Calculated properties

monoclinic S6SeTeW4 [Cm] by PET-MAD-S 1.6+D3(BJ) (machine-learned potential) → E_f -0.84 eV/atom
spinel dimagnesium silicate, +3% uniaxial strain parallel to [111] by PET-MAD-S 1.6 (machine-learned potential) → strain energy per atom 8.557 meV atom⁻¹, σ_uniaxial (tensile > 0) 9.696 GPa
tetragonal magnesium wolframate [I41/a] by DFT (PBEsol) → E_f -2.40 eV/atom; vs experiment: MgWO4 (P2/c): formation enthalpy = -1517 kJ/mol (298 K, Kubaschewski's thermochemical tables)
orthorhombic Ag3Mo2Ru3 [Amm2] by DFT (PBEsol) → resistivity ρ at 300 K 51.6 μΩ-cm
rhombohedral NaO2Sc [R-3m], pressure: 12 GPa by HSE06 hybrid DFT → wavenumber of the lowest-lying optical phonon at the Brillouin zone centre (negative if imaginary) -455.2 cm-1
hexagonal AgAu5 [P-62m] by DFT-LDA → average volume per atom 16.6 A^3/atom
monoclinic AsBiPSbTi4 [P2/m] by DFT (PBEsol) → density of states within about 0.2 eV of the Fermi energy 0.654 states/eV per atom, polycrystalline shear modulus in the Voigt-Reuss-Hill approximation 55.41 GPa, VRH Young's modulus 142.1 GPa, VRH Poisson's ratio 0.282, polycrystalline longitudinal sound velocity 5.112 km/s, transverse elastic wave velocity in the polycrystal 2.815 km/s
orthorhombic Hf4N4OS [Cmmm] by HSE06 hybrid DFT → calculated electronic band gap 2.53 eV
orthorhombic Al2Ga3InN6 [C222] by r²SCAN+rVV10 (remark: doubtful: it includes the strain energy of another functional's geometry) → E_f -0.93 eV/atom
tetragonal monostrontium ruthenate [I4/mcm], -1% uniaxial strain parallel to [001] by r2SCAN meta-GGA → density of states within about 0.2 eV of the Fermi energy 0.250 states/eV per atom, spin polarization around the Fermi energy -93.45 %, maximum local spin moment 1.242 Bohr magnetons, strain energy per atom 1.026 meV atom⁻¹, σ_uniaxial (tensile > 0) -2.788 GPa; vs experiment: unstrained SrRuO3 (perovskite, Pnma): ordered moment = 1.4 μB (for Ru, neutron diffraction)
orthorhombic AlNiTa [Imma] by PET-OMat-S (machine-learned potential) → B_0 184 GPa
tetragonal BaN2Si [I-42d], +0.8% biaxial strain parallel to (110) by SOGGA11 → static relative permittivity 32.6